Calculated properties

LiSnTeSe (R3m), Br substituting for Se, 14.3% Br by PBE → electronic density of states near the Fermi level (within about 0.4 eV) 0.355 states/eV per atom
CrS2 (I-42d), (110) surface, 9.0 Å film by PBE → mean NN distance 2.136 Å, slab thickness d between the centres of the outermost atoms 7.670 Å, minimum atomic pair distance r_min 2.005 Å
LiGaS2 (lithium thiogallate) (P-3m1), (10-10) surface plane, 15.3 Å thick layer by PBE+D3(BJ) → computed E_g^dir 1.605 eV [measured: bulk LiGaS2 (orthorhombic Pna21): band gap = 4.15 eV (single crystal, optical absorption)]
Fe3N (triiron nitride) (P6_322), B_N, 25% B doping by PBE → lattice parameter along the a axis 4.680 Å, lattice parameter c 4.318 Å, average nearest-neighbor distance at the 6-coordinate dopant site 1.974 Å, relative change in volume per atom 1.163 %
(010)-oriented orthorhombic iron tetraboride surface, 5.3 Å thick layer by PBE (remark: doubtful) → electronic density of states near the Fermi level (within about 0.2 eV) 0.473 states/eV per atom
(010)-oriented Ge2PtZr surface (Pmn2_1), 12.5 Å thick layer by PBEsol → electronic density of states near the Fermi level (within about 0.2 eV) 0.522 states/eV per atom
2H epsilon-gallium selenide, 2D sheet, 3-layer-thick film by PBE+D3(BJ) → mean NN distance 2.461 Å, thickness between the outermost atoms 20.67 Å, avg. interlayer spacing 7.929 Å
AsPSnZn (R3m), neutral Zn_Sn, simulation box of 28 atoms by PBE → electronic density of states near the Fermi level (within about 0.4 eV) 0.218 states/eV per atom
(001)-oriented arsenopyrite iron arsenic sulfide surface, 10.7 Å thick layer by LAK (remark: doubtful) → computed VBM–CBM gap 0.00 eV [measured: bulk FeAsS (P21/c): band gap = 0.78 eV]
(110)-oriented B2 CoFe surface (Pm-3m), 4.0 Å thick layer by PBEsol → electronic density of states near the Fermi level (within about 0.2 eV) 0.794 states/eV per atom, spin polarization P close to the Fermi level -54.30 %, max. atomic spin moment m_s 2.777 μB
Mn3P2 (C2/m) by PBE → electronic density of states near the Fermi level (within about 0.4 eV) 0.895 states/eV per atom, spin polarization P close to the Fermi level -11.47 %, max. atomic spin moment m_s 2.509 μB
NbS2Se2Ta, 2D sheet by PBE (remark: doubtful) → electronic density of states near the Fermi level (within about 0.4 eV) 0.646 states/eV per atom
(110)-oriented CNZr2 surface (P4/mmm), 7.0 Å thick layer by PBE → mean NN distance 2.269 Å, slab thickness d between the centres of the outermost atoms 4.753 Å, minimum atomic pair distance r_min 2.201 Å
BaAl4 (I4/mmm), neutral Al vacancy (5-fold site), 45-atom cell, Al-rich by r2SCAN (remark: doubtful) → formation energy 1.51 eV
(11-20)-oriented CoCuNi surface (P3m1), 5.0 Å thick layer by PBE → surface energy per unit area 2.04 J/m2
AlC2HfTa2 (P-6m2), Si_Al (next to 6 Al and 6 Ta), 1-in-6 replacement by PET-MAD-S 1.6 (machine-learned potential) → substitution energy E_sub 0.11 eV
CoCuIn8Pd2 (P422) by PET-OMat-S (machine-learned potential) → average volume per atom 20.4 Å³ per atom
Mn (manganese) (P4_132), (001) surface plane, 5.9 Å thick layer by MEAM (force field) → surface energy per unit area 1.57 J/m2
HInO2 (Pmn2_1), neutral V_O (site 2 of 2), vs. pure elements, 32 atoms/cell by SevenNet-l3i5+D3(BJ) (machine-learned potential) → formation energy 4.41 eV
(11-20)-oriented AsBeNa surface (P6_3/mmc), 7.6 Å thick layer by PBEsol → mean NN distance 2.360 Å, slab thickness d between the centres of the outermost atoms 6.076 Å, minimum atomic pair distance r_min 2.056 Å
InSSbTe2 (R3m) by PET-OMat-S+D3(BJ) (machine-learned potential) → ΔE_f -0.23 eV atom⁻¹
InCl (indium(I) chloride) (Cmcm), Cd_In, 12.5% Cd doping by rVV10 → lattice parameter along the a axis 4.356 Å, cell parameter along the b axis 12.19 Å, lattice parameter c 4.334 Å, average nearest-neighbor distance at the 5-coordinate dopant site 3.005 Å, relative change in volume per atom -2.977 %
(100)-oriented AgTe2Y surface (P-42_1m), 17.3 Å thick layer by PBEsol → valence band maximum below the vacuum level 5.25 eV
TiMoS4 (P-6m2), neutral Mo-on-Ti antisite, 24-atom cell, from the pure elements by PBE+D3(BJ) → formation energy 1.38 eV
HfSSe (P3m1), 2D sheet, 1-layer-thick film by PBE+D3(BJ) → electron affinity χ 5.00 eV
Al3Pt2 (P-3m1), neutral V_Al (6-fold site), simulation box of 30 atoms by r2SCAN → mean outward relaxation of the nearest neighbours around the defect -0.036 Å, maximum host-atom displacement 0.043 Å
CuO (cupric oxide) (P4_2/mmc), (101) surface plane, 5.1 Å thick layer by LDA (remark: doubtful: it includes the strain energy of another functional's geometry) → surface energy per unit area 0.84 J/m2
Si9Sn5 (Cm), B_Si (site 4 of 9), 1-in-27 replacement by PBE → lattice parameter along the a axis 7.160 Å, cell parameter along the b axis 4.133 Å, lattice parameter c 23.90 Å, average nearest-neighbor distance at the 4-coordinate dopant site 2.238 Å, relative change in volume per atom -2.088 %
PdPtSi (F-43m) by PBE → computed VBM–CBM gap 0.00 eV
GaIn5Se3Te3 (Cm) by PET-OMat-S+D3(BJ) (machine-learned potential) → ΔE_f -0.38 eV atom⁻¹
CdSiNSb (P3m1), (11-20) surface, 9.8 Å film by SevenNet-0 (machine-learned potential) → surface energy per unit area 0.28 J/m2
S5Se3Sn4 (R3m), neutral S_Se, simulation box of 24 atoms by r2SCAN → computed maximum gap around the Fermi energy 0.985 eV, computed HOMO-LUMO energy gap ΔE_HL 0.985 eV [measured: undoped SnS1.25Se0.75 (alloy, P-3m1): optical gap = 1.71 eV (300 K, piezoreflectance)]